As measured, Pd (Fm-3m) has a plasma energy of 5.5 eV. When Pd in Fm-3m, #225 is calculated with DFT-PBE, the ħω_p (directional average) is 7.039 eV and the mean ρ_0 × λ over crystal directions is 4.339 10⁻¹⁶ Ω m².
In the lab, Pt (Fm-3m) shows a plasma energy of 5.15 eV (Drude fit by eye to infrared optical constants). When fcc Pt is calculated with DFT-r2SCAN, the ħω_p (directional average) is 8.815 eV and the mean ρ_0 × λ over crystal directions is 3.602 10⁻¹⁶ Ω m².